DFT results

r2SCAN+D3(BJ) run on rhombohedral Cl2 Ge1 La2 (R3̄m, No. 166) finished: cell volume per atom = 30.6 Å³/atom
PBEsol run on orthorhombic Fe1 Ir1 Zn6 (Pmm2, No. 25) (remark: not the ground state) finished: cell volume per atom = 13.1 Å³/atom
HSE06+D3 run on trigonal S1 Se2 Te1 W2 (P3m1, No. 156), biaxially strained by +1.6% in the (0001) plane finished: cell volume per atom = 21.2 Å³/atom
optPBE-vdW run on rhombohedral Cd4 Se2 Sn1 Te3 (R3̄m, No. 166) finished: cell volume per atom = 28.0 Å³/atom
r2SCAN+D3(BJ) run on trigonal Se4 Ta1 Te2 Ti2 (P3m1, No. 156), biaxially strained by -1% in the (0001) plane finished: cell volume per atom = 24.1 Å³/atom
MACE-MPA-0 (machine-learned potential) run on tetragonal Br2 H1 In1 (I4/mcm, No. 140) finished: cell volume per atom = 29.3 Å³/atom
SCAN run on cubic Ca3 Co1 O6 (Fm3̄m, No. 225) finished: cell volume per atom = 12.3 Å³/atom
r2SCAN+D3(BJ)-ATM run on Ta2V3Rh (R-3m) finished: cell volume per atom = 14.9 Å³/atom
HSEsol run on tetragonal Al1 Rh4 Sc2 Tl1 (P4/mmm, No. 123) finished: cell volume per atom = 15.3 Å³/atom
r2SCAN+D3(BJ) run on monoclinic Hf2 S2 Se1 Te1 (Cm, No. 8) finished: cell volume per atom = 25.5 Å³/atom
r2SCAN+D3(BJ) run on SnPtO4 (Cmmm), +1.5% biaxial strain in the (100) plane finished: cell volume per atom = 11.7 Å³/atom
PBEsol run on B1-MoN finished: cell volume per atom = 9.9 Å³/atom; vs measured: MoN (P63mc): volume = 10.01 Å³/atom (diffraction)
rVV10 run on triclinic C₂₀H₂₀AsF₆O₄S₁₂ (P1̄, No. 2), at 4 GPa finished: cell volume per atom = 10.2 Å³/atom; vs measured: C20H20AsF6O4S12 (P-1) at ambient pressure: volume = 12.47 Å³/atom (293 K, diffraction)
HSE06 run on Na2CaSiSe4 (I-42m) finished: cell volume per atom = 26.6 Å³/atom
HSE06 run on cubic Cu1 In4 (Im3̄m, No. 229) finished: cell volume per atom = 24.7 Å³/atom
LDA run on perovskite SrFeO₃ finished: cell volume per atom = 10.5 Å³/atom
PBEsol run on trigonal Co1 F6 Pt1 (P3̄1c, No. 163) finished: cell volume per atom = 11.7 Å³/atom; vs measured: Co1 F6 Pt1 (R-3): volume = 12.46 Å³/atom (diffraction)
HSE06 run on hexagonal Bi1 Pd2 Te1 (P6̄m2, No. 187), uniaxial strain ∥ [11̄00]: +1.2% finished: cell volume per atom = 21.9 Å³/atom
rev-vdW-DF2 run on Au2CuSn (P4/mmm) finished: cell volume per atom = 18.0 Å³/atom
HSE06+D3 run on orthorhombic C8 O4 Se2 (Pnnm, No. 58) (remark: doubtful: it relaxed to a cell whose proportions differ from the given one's by over 8%) finished: cell volume per atom = 15.9 Å³/atom; vs measured: volume = 15.39 Å³/atom (diffraction)
PBEsol run on Ba2ScNbO6 (Amm2), -4.5% biaxial strain in the (010) plane finished: cell volume per atom = 13.1 Å³/atom
OFR2 run on TaCo2Al (Fm-3m), +1% biaxial strain in the (110) plane finished: cell volume per atom = 12.9 Å³/atom
HSE06 run on tetragonal In1 Na2 Sc1 Se4 (I4̄, No. 82) (remark: doubtful: it relaxed to a cell whose proportions differ from the given one's by over 8%) finished: cell volume per atom = 30.7 Å³/atom
r²SCAN run on orthorhombic Ag1 Al5 Ni2 (Imm2, No. 44) finished: cell volume per atom = 13.9 Å³/atom
MACE-MPA-0 (machine-learned potential) run on trigonal C2 Ga2 Nb1 Zr3 (P3̄m1, No. 164), ordered P3̄m1 structure with 17% unlike-atom pairs finished: cell volume per atom = 16.4 Å³/atom
MACE-MPA-0 (machine-learned potential) run on trigonal ordered Cs₁.₅Na₁.₅Sb (P3m1, No. 156) finished: cell volume per atom = 45.9 Å³/atom
r²SCAN run on monoclinic Al5 Co2 Cu2 Rh1 (C2/m, No. 12) finished: cell volume per atom = 13.3 Å³/atom
MS-B86bl run on orthorhombic As7 Sb1 Sc6 Y2 (Imm2, No. 44) finished: cell volume per atom = 22.4 Å³/atom
PBEsol run on Se1 Zn1 finished: cell volume per atom = 22.4 Å³/atom; vs measured: volume = 22.76 Å³/atom (diffraction)
SCAN run on tetragonal Cl3 Cu1 Na2 (I4/mmm, No. 139) finished: cell volume per atom = 19.7 Å³/atom
PBEsol run on Ta2W3Sn (Cmmm) finished: cell volume per atom = 16.9 Å³/atom
r2SCAN+rVV10 run on trigonal Mo1 S7 Sn3 Te1 (P3m1, No. 156) finished: cell volume per atom = 22.8 Å³/atom